1. tetragonal potassium manganese chloride (K3MnCl5) (No. 140), spins antiparallel between neighbouring (101) planes: MGGAC net magnetic moment μ 0.00 μB/atom
2. CoNi3 (P-6m2): r2SCAN+rVV10 net magnetic moment μ 1.03 μB/atom; vs observed: CoNi3 (alloy, Fm-3m): saturation moment per atom = 0.9625 μB (magnetic induction)
3. orthorhombic Fe5Co2Ni intermetallic (No. 35), uniaxially strained by -1% along [100]: SOGGA net magnetic moment μ 2.01 μB/atom
4. hexagonal vanadium chromium carbide (V2CrC6) (No. 191), lattice fixed to that of V2CrB6: TM net magnetic moment μ 0.32 μB/atom
5. orthorhombic rubidium sodium iron bromide (Rb2NaFeBr6) (No. 71), parallel spin configuration: LDA+U net magnetic moment μ 0.50 μB/atom
6. tetragonal TaCo2Ni intermetallic (No. 119), strained +4.5% in shear between [100] and [001]: DFT-PBEsol net magnetic moment μ 0.38 μB/atom
7. cubic perovskite SrFeO3 (Pm-3m), -1% biaxial strain in the (001) plane: DFT-HSE06 net magnetic moment μ 0.80 μB/atom; vs observed: unstrained SrFeO3 (Pm-3m): saturation moment per atom = 0.7 μB (in a saturating field, 4 K, pulsed-field magnetization along [111])
8. tetragonal rubidium vanadium bromide (Rb2VBr5) (No. 107), uniaxially strained by -2.4% along [001], zero transverse strain: WC net magnetic moment μ 0.25 μB/atom
9. tetragonal CoNi5 intermetallic (No. 123): r2SCAN-L net magnetic moment μ 0.81 μB/atom
10. tetragonal TaCoNiGa intermetallic (No. 131): DFT-r2SCAN (remark: doubtful) net magnetic moment μ 0.31 μB/atom
11. V2MoS2Se4 (P3m1): PBEsol+SOC net magnetic moment μ 0.19 μB/atom
12. Ta2VS6 (P-31m): r2SCAN+D3(BJ) net magnetic moment μ 0.30 μB/atom
13. BaLa2FeS5 (I4/mcm), spins alternating (101) planes: vdW-DF net magnetic moment μ 0.00 μB/atom
14. Mn2InAl (P4/mmm): PBEsol+SOC (remark: doubtful: the cells may differ in a second way, such as a distortion that only some of them made, so their differences needn't come from the stated change) net magnetic moment μ 1.21 μB/atom
15. trigonal barium manganese oxide (Ba2MnO3) (No. 164), under 4 GPa: DFT-HSE06 net magnetic moment μ 0.83 μB/atom
16. tetragonal uranium bismuth nitride (U2BiN2) (No. 139), +2.4% equibiaxial strain in (001): DFT-PBEsol net magnetic moment μ 0.60 μB/atom